DFT results

We ran PBE on TiSiC2 [P3m1] (+2% biaxial strain in the (0001) plane) and found that its calculated min. direct gap is 1.135 eV. When Al2 La1 O6 Y1 [I-42m, No. 121] (under biaxial strain of -0.5% in the (001) plane) is calculated with r2SCAN, the a-axis lattice constant is 5.246 angstrom, the length of lattice vector c is 7.577 angstrom, the density is 6.017 g/cm^3, the avg. NN distance r$_{NN}$ is 1.996 angstrom, the shortest Al–neighbor distance in the first coordination shell is 1.890 angstrom and the longest Al bond length in the first coordination shell is 1.894 angstrom. Experiment gives Mg1 O3 Zn2 (alloy, P63mc) a band gap of 3.99 eV (film, optical transmission). We ran HSE06@PBE on Mg1 O3 Zn2 [P3m1, No. 156] (at p = 8 GPa) and found that its calculated E$_g$ is 3.22 eV. When Co6 Mo1 Ta1 [P-6m2, No. 187] ((0001)-plane biaxial strain: -2.25%, cell clamped out of plane) is calculated with PBE, the electronic density of states near the Fermi level (within about 0.2 eV) is 0.919 states/eV per atom. We ran MACE-MPA-0 (machine-learned potential) on Gd2AlGaO6 [Cm] and found that its softest optical mode frequency at q = 0 (negative if unstable) is -125.7 cm⁻¹. As measured, MgO (Fm-3m) has a Poisson's ratio of 0.18 (298 K), a longitudinal speed of sound of 9.67 km/s (rock salt, 300 K, Hill average of single-crystal constants, ultrasonic pulse), a transverse speed of sound of 5.76 km/s (293 K) and a Debye temperature of 936 K (298 K, from elastic constants). When magnesium oxide (MgO) is calculated with PBE+U, the Voigt-Reuss-Hill Poisson ratio ν$_{VRH}$ is 0.189, the longitudinal sound velocity v$_l$ (polycrystalline) is 9.427 km s⁻¹, the v$_t$ (polycrystal) is 5.835 km s⁻¹ and the Debye temperature Θ$_D$ from the average sound velocity is 900.8 K. We ran r2SCAN on O6 Sn1 Sr1 Ti2 [P4/mmm, No. 123] (remark: doubtful) and found that its electron effective mass is 0.64 m0. We ran PBE on In1 La1 Pt1 [P-62m, No. 189] and found that its electronic density of states near the Fermi level (within about 0.2 eV) is 0.722 states/eV per atom. When CoNi3Si8 [Cmmm] (+1% uniaxial strain along [001]) is calculated with GFN1-xTB (tight binding), the mean atomic volume is 14.6 Å3/atom. When an ultrathin sheet of Ge1 Sb2 Se4 is calculated with HSE06, the calculated E$_g$ is 0.30 eV. Experimentally, Ba3CoTa2O9 (P-3m1) has a saturation moment per atom of 0.1033 μB (hexagonal (trigonal) triple perovskite, powder, 2.1 K, magnetisation isotherm). When Ba3CoTa2O9 [P-3m1] is calculated with PBEsol, the magnetic moment is 0.20 Bohr magnetons per atom. We ran PET-OMAD-S (machine-learned potential) on an ultrathin sheet of Se1 Te1 Zr1 and found that its softest optical mode frequency at q = 0 (negative if unstable) is 77.24 cm⁻¹. We ran PBEsol on an ultrathin sheet of ordered AlTe$_{0.25}$Se$_{0.5}$S$_{0.25}$ (in-plane uniaxial ε = +1%, ⊥ shortest lattice translation) and found that its calculated min. direct gap is 1.456 eV. We ran PBE on S5 Ta1 V1 [I4mm, No. 107] (at p = 3 GPa) and found that its a-axis lattice constant is 6.306 angstrom, its length of lattice vector c is 10.64 angstrom, its density is 3.080 g/cm^3, its avg. NN distance r$_{NN}$ is 2.202 angstrom, its shortest Ta–neighbor distance in the first coordination shell is 2.229 angstrom and its longest Ta bond length in the first coordination shell is 2.333 angstrom. When an ultrathin sheet of Hf1 Se2 Te2 V1 is calculated with PBEsol, the magnetic moment is 0.23 Bohr magnetons per atom. When Ga3P2Sb [P3m1] (on the lattice of In3P2Sb) is calculated with MACE-MPA-0 (machine-learned potential), the elastic constant C$_{44}$ is 21.94 GPa, the Voigt-Reuss-Hill Poisson ratio ν$_{VRH}$ is -0.011, the longitudinal sound velocity v$_l$ (polycrystalline) is 3.463 km s⁻¹, the v$_t$ (polycrystal) is 2.462 km s⁻¹ and the Debye temperature Θ$_D$ from the average sound velocity is 256.7 K.